Computed values

## SrCa2NAs [P4/mmm, No. 123], at the lattice parameters of SrCa2NSb
HSE06 results
calculated electronic band gap: 1.0 eV

## BAl2InN3P [Amm2, No. 38]
HSE06 results
calculated electronic band gap: 1.1 eV

## hexagonal Ga2S3, (11-20) plane strained biaxially by -1%
r²SCAN results
calculated electronic band gap: 2.4 eV
observed: unstrained Ga2S3 (Cc): band gap = 2.8 eV

## Au4H4Se3S [Cm]
TASK results
calculated electronic band gap: 2.5 eV

## Na8SeO3 [Pm-3m]
PBEsol results
calculated electronic band gap: 1.6 eV

## TiClI3 [P6_3mc, No. 186]
HSE06+D3 results
calculated electronic band gap: 2.9 eV

## ordered Mg0.5Zn0.5O [P4/nmm, No. 129], at p = 4.5 GPa
HSE06 results
calculated electronic band gap: 3.9 eV
observed: Mg0.5Zn0.5O (alloy, P63mc): band gap = 4.5 eV (film)

## CaSnPbTe3 [Imm2, No. 44]
HSE06 results
calculated electronic band gap: 1.3 eV

## AsP3O4F4 [P1, No. 1]
DD-PBE0+SOC results
calculated electronic band gap: 7.0 eV

## LiTlCl2 [Cmcm], +3% biaxial strain in the (010) plane, other dimensions held
sX-LDA results
calculated electronic band gap: 3.9 eV

## InZn2 [C2/m, No. 12]
r²SCAN results
calculated electronic band gap: 0.0 eV

## ScAuS2 [R-3m, No. 166]
AM05 results
calculated electronic band gap: 1.0 eV

## In2Ge2ScGaS6 [C2, No. 5]
revTPSS results
calculated electronic band gap: 0.4 eV

## C5P4 [R3c, No. 161], at p = 0.5 GPa
HSE06+D3(BJ) results
calculated electronic band gap: 3.3 eV

## YRhIn2 [Cmcm, No. 63], (100) plane strained biaxially by +1.6%
HSE06 results
calculated electronic band gap: 0.0 eV

## Hg2Cd4S3Se3 [P3m1, No. 156]
PBEsol+D3 results
calculated electronic band gap: 0.0 eV

## TaRuAs [F-43m], +1.5% biaxial strain in the (111) plane
HSE06 results
calculated electronic band gap: 1.2 eV

## ordered In0.5Al0.5P [R3m, No. 160], (11-20) plane strained biaxially by +2%
evGW0@r²SCAN results
calculated electronic band gap: 1.9 eV
observed: In0.5Al0.5P (zincblende random alloy, F-43m): smallest direct gap = 2.6 eV (film, low-temperature optical absorption)

## Mg3Hf2TiIr3Ga3 [Imm2, No. 44], +3.6% (001) biaxial strain, out-of-plane dimension fixed
HISS results
calculated electronic band gap: 1.4 eV

## CaMg3O4 [Cmmm, No. 65]
LDA results
calculated electronic band gap: 4.4 eV

## Ni4W [I4/m]
HSEsol results
calculated electronic band gap: 0.0 eV

## AgAlS2 [P3m1, No. 156], (10-10) plane strained biaxially by -1%
B1WC results
calculated electronic band gap: 2.9 eV
observed: unstrained AgAlS2 (I-42d): band gap = 3.13 eV (single crystal, room-temperature gap)

## Sn2HfSiO6 [R3, No. 146], -3% (0001) biaxial strain, out-of-plane dimension fixed
HSE06 results
calculated electronic band gap: 2.3 eV

## AgNi2Co3 [P4/mmm, No. 123]
vdW-DF-cx results
calculated electronic band gap: 0.0 eV